## WNb2 in P-1, on the lattice of WMo2
PBEsol results
D(E) averaged from about 0.2 eV below to about 0.2 eV above E<sub>F</sub>: 0.792 states/eV per atom

## In<sub>2</sub>Rh in Fm-3m, cubic
r2SCAN results
D(E) averaged from about 0.2 eV below to about 0.2 eV above E<sub>F</sub>: 0.492 states/eV per atom
mean Fermi speed: 8.927 10⁵ m/s
G<sub>VRH</sub>: 31.63 GPa
VRH-averaged elastic modulus E: 86.36 GPa
stiffness matrix element C11: 148.8 GPa
stiffness matrix element C12: 85.62 GPa

## Ru<sub>5</sub>Pt<sub>4</sub> in I4/mmm, tetragonal, at the lattice parameters of Ag<sub>4</sub>Ru<sub>5</sub>
BLYP results
remark: doubtful: the k-mesh, or the interpolation on it, may be too coarse
D(E) averaged from about 0.2 eV below to about 0.2 eV above E<sub>F</sub>: 1.268 states/eV per atom

## Pd<sub>2</sub>FeMn in I4/mmm, tetragonal
r²SCAN-L results
remark: not the ground state
D(E) averaged from about 0.2 eV below to about 0.2 eV above E<sub>F</sub>: 0.762 states/eV per atom
mean Fermi speed: 3.168 10⁵ m/s
spin polarisation near the Fermi level: -68.56 %
largest local magnetic moment (spin contribution): 4.023 Bohr magnetons

## GaZr<sub>3</sub>C in Cmcm, orthorhombic
TM results
D(E) averaged from about 0.2 eV below to about 0.2 eV above E<sub>F</sub>: 0.693 states/eV per atom

## GaRuV in P6<sub>3</sub>/mmc, hexagonal
LDA results
D(E) averaged from about 0.2 eV below to about 0.2 eV above E<sub>F</sub>: 0.715 states/eV per atom

## ZrAl<sub>2</sub> (zirconium dialuminide) in P6<sub>2</sub>22, hexagonal
r2SCAN results
D(E) averaged from about 0.2 eV below to about 0.2 eV above E<sub>F</sub>: 0.994 states/eV per atom

## Sc3Cu4 in I4/mmm
HSE06 results
D(E) averaged from about 0.2 eV below to about 0.2 eV above E<sub>F</sub>: 0.386 states/eV per atom
spin polarisation near the Fermi level: 19.47 %
largest local magnetic moment (spin contribution): 0.332 Bohr magnetons

## Ni<sub>3</sub>Sr<sub>4</sub>As in Pmm2, orthorhombic
r2SCAN results
D(E) averaged from about 0.2 eV below to about 0.2 eV above E<sub>F</sub>: 0.534 states/eV per atom

## In<sub>3</sub>MgBa in I-4m2, tetragonal, uniaxial [100] strain of +1.5%, laterally clamped
r2SCAN results
D(E) averaged from about 0.2 eV below to about 0.2 eV above E<sub>F</sub>: 0.318 states/eV per atom

## CoRu<sub>7</sub> in Fm-3m, cubic
r2SCAN results
D(E) averaged from about 0.2 eV below to about 0.2 eV above E<sub>F</sub>: 1.019 states/eV per atom
stiffness matrix element C11: 518.4 GPa
stiffness matrix element C12: 228.2 GPa

## NbZrSi in P-62m, hexagonal
r2SCAN results
D(E) averaged from about 0.2 eV below to about 0.2 eV above E<sub>F</sub>: 0.950 states/eV per atom

## Pt<sub>2</sub>HfSe<sub>3</sub>Te<sub>3</sub> in P3m1, trigonal
rev-vdW-DF2 results
D(E) averaged from about 0.2 eV below to about 0.2 eV above E<sub>F</sub>: 0.283 states/eV per atom

## Tl<sub>2</sub>SiSTe<sub>2</sub> in I4mm, tetragonal
OFR2 results
remark: doubtful
D(E) averaged from about 0.2 eV below to about 0.2 eV above E<sub>F</sub>: 0.269 states/eV per atom

## Cd<sub>2</sub>Ni<sub>3</sub>Cu<sub>3</sub> in Pmmm, orthorhombic, at the lattice parameters of Pt<sub>3</sub>Ni<sub>3</sub>Cd<sub>2</sub>
PBEsol results
D(E) averaged from about 0.2 eV below to about 0.2 eV above E<sub>F</sub>: 0.648 states/eV per atom
G<sub>VRH</sub>: 39.53 GPa
VRH-averaged elastic modulus E: 102.8 GPa
Voigt-Reuss-Hill Poisson ratio ν<sub>VRH</sub>: 0.300
longitudinal sound velocity v<sub>l</sub> (polycrystalline): 3.997 km/s
polycrystalline shear wave velocity: 2.137 km/s

## FeRu<sub>2</sub>Ti<sub>3</sub> in P4/mmm, tetragonal
rev-vdW-DF2 results
D(E) averaged from about 0.2 eV below to about 0.2 eV above E<sub>F</sub>: 0.346 states/eV per atom

## Ti<sub>2</sub>TaS<sub>2</sub>Se<sub>4</sub> in Cm, monoclinic
rVV10 results
D(E) averaged from about 0.2 eV below to about 0.2 eV above E<sub>F</sub>: 0.480 states/eV per atom

## Ba6AlBiSb in P-6
TASK results
D(E) averaged from about 0.2 eV below to about 0.2 eV above E<sub>F</sub>: 0.704 states/eV per atom

## NiPtBa<sub>2</sub>S<sub>6</sub> in Fm-3m, cubic, at p = 1 GPa
WC results
D(E) averaged from about 0.2 eV below to about 0.2 eV above E<sub>F</sub>: 1.133 states/eV per atom

## Pd (palladium)
vdW-DF-cx results
D(E) averaged from about 0.2 eV below to about 0.2 eV above E<sub>F</sub>: 2.211 states/eV per atom
mean Fermi speed: 2.974 10⁵ m/s
G<sub>VRH</sub>: 51.78 GPa
VRH-averaged elastic modulus E: 143.1 GPa
stiffness matrix element C11: 241.1 GPa
stiffness matrix element C12: 181.5 GPa
expt.: shear modulus 43.6 GPa (fcc), Young's modulus 112 GPa (in tension), C11 222.13 GPa (single crystal, 293 K, ultrasonic), C12 176.04 GPa (single crystal, 300 K)

## Al<sub>8</sub>W in I4/mmm, tetragonal, (001)-plane biaxial strain: +1%
PBEsol results
D(E) averaged from about 0.2 eV below to about 0.2 eV above E<sub>F</sub>: 0.486 states/eV per atom
strain energy: 1.491 meV/atom
mean in-plane stress σ<sub>∥</sub> (positive = tensile): 1.557 GPa

## ZrWSe<sub>4</sub> in Cmm2, orthorhombic
r²SCAN+rVV10 results
D(E) averaged from about 0.2 eV below to about 0.2 eV above E<sub>F</sub>: 0.440 states/eV per atom

## PtSSe in I2<sub>1</sub>2<sub>1</sub>2<sub>1</sub>, orthorhombic, at the lattice parameters of SnSSe
r2SCAN results
D(E) averaged from about 0.2 eV below to about 0.2 eV above E<sub>F</sub>: 0.866 states/eV per atom

## Sn<sub>4</sub>CuAu<sub>2</sub> in C2/m, monoclinic, at p = 1.5 GPa
GAM results
D(E) averaged from about 0.2 eV below to about 0.2 eV above E<sub>F</sub>: 0.334 states/eV per atom

## Ba2RhPdSn4 in Amm2, -3% biaxial strain in the (100) plane
r2SCAN results
remark: doubtful: the k-mesh, or the interpolation on it, may be too coarse
D(E) averaged from about 0.2 eV below to about 0.2 eV above E<sub>F</sub>: 0.425 states/eV per atom

## CuPd5Cd2 in I4/mmm
PBEsol results
D(E) averaged from about 0.2 eV below to about 0.2 eV above E<sub>F</sub>: 0.620 states/eV per atom

## Zr<sub>2</sub>Hf<sub>3</sub>C<sub>4</sub>N in R3m, rhombohedral
HSE06 results
D(E) averaged from about 0.2 eV below to about 0.2 eV above E<sub>F</sub>: 0.125 states/eV per atom

## Cu<sub>6</sub>Rh<sub>2</sub>Mn in C2/m, monoclinic
r2SCAN results
D(E) averaged from about 0.2 eV below to about 0.2 eV above E<sub>F</sub>: 0.483 states/eV per atom
spin polarisation near the Fermi level: 7.13 %
largest local magnetic moment (spin contribution): 3.819 Bohr magnetons

## NiCoTi<sub>2</sub>Si<sub>2</sub> in R3m, rhombohedral
OFR2 results
D(E) averaged from about 0.2 eV below to about 0.2 eV above E<sub>F</sub>: 0.633 states/eV per atom

## Pt<sub>4</sub>Pd<sub>4</sub>Fe in C2/m, monoclinic, at the lattice parameters of FePd<sub>4</sub>Ni<sub>4</sub>
PBEsol results
D(E) averaged from about 0.2 eV below to about 0.2 eV above E<sub>F</sub>: 1.051 states/eV per atom
spin polarisation near the Fermi level: 0.92 %
largest local magnetic moment (spin contribution): 2.976 Bohr magnetons

## Heusler AlCo<sub>2</sub>Ta
r2SCAN results
D(E) averaged from about 0.2 eV below to about 0.2 eV above E<sub>F</sub>: 0.202 states/eV per atom
mean Fermi speed: 4.858 10⁵ m/s
spin polarisation near the Fermi level: 100 %
largest local magnetic moment (spin contribution): 1.165 Bohr magnetons
expt.: ordered moment 0.75 μB (for Co)

## TaZrHfS<sub>6</sub> in P3m1, trigonal
r²SCAN+D3(BJ) results
D(E) averaged from about 0.2 eV below to about 0.2 eV above E<sub>F</sub>: 0.283 states/eV per atom